Calculations on chalcopyrite AgInS2 [I-42d] with r²SCAN yield an atomic volume of 25 Å3/atom. Experimentally, it has a volume of 24.16 Å³/atom (diffraction).